DFT results

PBE gives a neutral Zr vacancy in a sheet of HfZr2S6 (27-atom cell, from the pure elements) (remark: doubtful: it includes the strain energy of another functional's geometry) a defect formation energy of 6.94 eV.
SevenNet-l3i5 (machine-learned potential) predicts that HfTi₃S₇O [Amm2] (remark: doubtful: the cell and its end members may not have kept one structure) has a ΔE_mix vs. Cmmm HfTi₃O₈ and Cmmm HfTi₃S₈ of 45.59 meV atom⁻¹.
WC gives MnZn [Pm-3m] a N(E) within ~0.4 eV of EF of 0.588 states/eV per atom, a degree of spin polarisation around EF of -40.19 % and a largest atomic spin magnetic moment of 2.804 Bohr magnetons. As measured, Mn0.50Zn0.50 (alloy, β1, CsCl type, Pm-3m) has an ordered moment of 3.4 μB (for Mn, canted, total Mn moment, neutron diffraction).
SCAN predicts that the (11-20) surface of NiAs-type AlAs [P63/mmc] (9.4 Å film) (remark: doubtful: it includes the strain energy of another functional's geometry) has a γ_surf of 0.83 J/m^2.
r2SCAN predicts that Sc₄AlInN₆ [C2/m] has an average electron effective mass of 0.43 mₑ.
HSE06 gives the point defect Vac_O⁰ (site 2 of 8) in Mg₂CdZnO₄ [Cm] (32-atom cell) a calculated widest band gap in the vicinity of the Fermi level of 2.187 eV and a calculated occupied-unoccupied gap of 2.187 eV.
PBEsol+D3(BJ) gives the (11-20) surface of InGaAsSb [R3m] (8.8 Å film) an electron affinity of 4.04 eV.
r2SCAN predicts that L10 CuNi has a bulk modulus of 196 GPa.
PBEsol predicts that Mg2GaAl3O8 [R-3m] has a formation enthalpy of -2.84 eV per atom.
HSE06@PBE predicts that fergusonite YNbO4 [C2/c] has a calculated bandgap of 5.57 eV. In the lab, it shows a band gap of 4.4 eV (transmittance).
PBE+D3(BJ) gives Ga₄Al₂As₃NP₂ [C2] a calculated bandgap of 0.51 eV.
PBE gives the point defect Cd_Al (6-fold site) in Pt₂Al₃ [P-3m1] (1 in 18) a N(E) within ~0.4 eV of EF of 0.218 states/eV per atom.
PBEsol gives the point defect Zr_Hg⁰ (site 1 of 2) in ZrScHg₆ [P-6m2] (24-atom cell, from the pure elements) a defect formation energy of 0.29 eV.
MACE-MPA-0+D3(BJ) (machine-learned potential) predicts that HfGeSi₄N₈ [Pm] (remark: doubtful: the cell is unstable against strain in DFT) has a GH of 61.09 GPa and a Young's modulus E in the Hill approximation of 166.3 GPa.
PET-OMAD-S (machine-learned potential) gives Mg₃PSb [Cmme] a formation enthalpy of -0.36 eV per atom.
PBE gives the (11-20) surface of rhombohedral Bi [R-3m] (6.9 Å film) an electron affinity of 4.25 eV.
PBEsol predicts that the (110) surface of AlSb [F-43m] (13.1 Å film) has a calculated bandgap of 0.57 eV. Measurements on bulk AlSb (F-43m) find a band gap of 1.63 eV (300 K, bulk).
LDA predicts that the point defect Pb_Hf in HfZr₃TiN₅ [R3m] (1 in 4) has a N(E) within ~0.4 eV of EF of 0.315 states/eV per atom.
PET-OMat-S (machine-learned potential) gives a (101)-oriented surface of SnSi₂ [I4₁/amd] (4.0 Å film, hydrogen-capped) a surface energy referenced to the bulk and molecular H₂ of 0.140 J/m^2.
r2SCAN predicts that YScInN₃ [P3m1] has a calculated widest band gap in the vicinity of the Fermi level of 1.331 eV and a calculated occupied-unoccupied gap of 1.331 eV.
r2SCAN predicts that a (100)-oriented surface of TiNbO₄ [Cmmm] (13.2 Å film) has a γ_surf of 0.79 J/m^2.
MACE-MPA-0 (machine-learned potential) predicts that the point defect Cd_Ga in ScCu₂GaO₄ [P-3m1] (1 in 4) has a substitution energy E_sub of 2.25 eV.
PET-OMAD-S (machine-learned potential) predicts that the point defect Ag_Nb⁰ (site 1 of 2) in Nb₃Ag [P2/m] (32-atom cell, Nb-rich) has a defect formation energy of -0.10 eV.
PBEsol predicts that a (100)-oriented surface of vanadium(II) sulfide [Pnma] (8.8 Å film) (remark: doubtful: it includes the strain energy of another functional's geometry) has a γ_surf of 1.42 J/m^2.
HSE06 predicts that cubic indium(III) nitride has a calculated bandgap of 0.52 eV. Experiment gives InN (F-43m) a band gap of 0.61 eV (zincblende, direct).
MACE-MPA-0+D3(BJ) (machine-learned potential) gives In₅P₂As₂Sb [I-4m2] (remark: without LO-TO splitting) a highest-frequency Γ mode without LO–TO splitting of 307 cm⁻¹.
PBE predicts that the point defect As_Se in a sheet of ferrous selenide (25% As) (remark: doubtful) has an electron work function of 4.42 eV.
SevenNet-0 (machine-learned potential) predicts that a (001)-oriented surface of orthorhombic lanthanum indium oxide (8.7 Å film) has a γ_surf of 0.97 J/m^2.
PBEsol gives the point defect Nᵢ⁰ in Hf₂CSn MAX phase [P6₃/mmc] (32-atom cell, from the pure elements) (remark: doubtful) a defect formation energy of -0.04 eV.
PBEsol gives the (10-10) surface of BaZnO2 [P3121] (6.8 Å film) a γ_surf of 0.90 J/m^2.
PBE predicts that the (0001) surface of Pb3Sn [P63/mmc] (11.3 Å film) (remark: doubtful: it includes the strain energy of another functional's geometry) has a γ_surf of 0.22 J/m^2.
PBEsol predicts that a (110)-oriented surface of WGeSi [I4mm] (6.9 Å film) has a γ_surf of 2.20 J/m^2.